Computed values

HSE06 hybrid DFT gives Y3InN2 [P6_3/mmc, no. 194] a calculated E_gap of 0.0 eV.

HSE06 hybrid DFT predicts that Ca2Sn3O8 [C2/m, no. 12] has a calculated E_gap of 4.3 eV.

r2SCAN meta-GGA gives Sc2BC2 [I4/mmm, no. 139] a calculated E_gap of 0.0 eV.

HSE06 hybrid DFT predicts that KMo2SbO8 [P-1, no. 2] has a calculated E_gap of 3.4 eV.

r2SCAN meta-GGA gives Sn2GeSi [I-42d, no. 122] a calculated E_gap of 0.3 eV.

DD-RSH-CAM with spin-orbit coupling gives Mg3TeSe2 [Cc] a calculated E_gap of 3.9 eV.

HSE06 hybrid DFT gives Pr7ScNb8O32 [C2, no. 5] (remark: 4f levels left out) a calculated E_gap of 5.2 eV.

HSE06 hybrid DFT gives Na2W2O7 [Cmc2_1, no. 36] a calculated E_gap of 3.6 eV.

HSE06 hybrid DFT predicts that Ba3SeO6 [C2/m] has a calculated E_gap of 4.6 eV.

HSE06 hybrid DFT gives ZrSi2O6 [C2/c, no. 15] a calculated E_gap of 5.9 eV.

HSE06 hybrid DFT predicts that monoclinic Li2ZrO3 [C2/c] has a calculated E_gap of 5.5 eV. In the lab, Li2ZrO3 (C2/c) shows a smallest direct gap of 5.5 eV (powder, UV-vis diffuse reflectance).

r2SCAN meta-GGA predicts that Y3CoRh [P2_1/m, no. 11] has a calculated E_gap of 0.0 eV.

HSE06 hybrid DFT predicts that Fe2Ge3O8 [P6_3mc, no. 186] has a calculated E_gap of 1.8 eV.

HSE06 hybrid DFT gives Rb2Cu2ThS4 [C2/m] a calculated E_gap of 2.0 eV.

HSE06 hybrid DFT gives SrTi(BO3)2 [R-3, no. 148] a calculated E_gap of 4.8 eV.

HSEsol gives Bi7Al16TaSe32 [I4, no. 79] a calculated E_gap of 1.8 eV.

HSE06 hybrid DFT predicts that MgNb2O6 [C2/m, no. 12] has a calculated E_gap of 5.5 eV. In experiments on MgNb2O6 (Pbcn), the optical gap is 4.2 eV (single crystal, 15 K, optical absorption edge).

HSE06 hybrid DFT predicts that MgCdO2 [I-42d, no. 122] has a calculated E_gap of 2.6 eV.

DD-r2SCANH with spin-orbit coupling gives BaCu2SnS4 [P3_121, no. 152] a calculated E_gap of 1.6 eV. When it is measured, the band gap is 1.88 eV (UV-vis diffuse reflectance).

GW (G0W0 from r2SCAN) gives Bi12SnO20 [I23, no. 197] (start: r²SCAN) a calculated E_gap of 3.9 eV. Experiment gives Bi12SnO20 (I23) a band gap of 2.86 eV (powder, 295 K, diffuse reflectance).

HSE06 hybrid DFT predicts that KCu3S2 [C2/m, no. 12] has a calculated E_gap of 1.5 eV. As measured, it has a band gap of 1.46 eV (powder, UV-vis absorption).

DD-r2SCANH with spin-orbit coupling predicts that CsNaTiO3 [Cmcm, no. 63] has a calculated E_gap of 6.6 eV.

HSE06 hybrid DFT gives La4RuSi5O18 [P1] a calculated E_gap of 2.7 eV.

r2SCAN+rVV10 gives Sc2OsSn [Fm-3m] a calculated E_gap of 0.0 eV.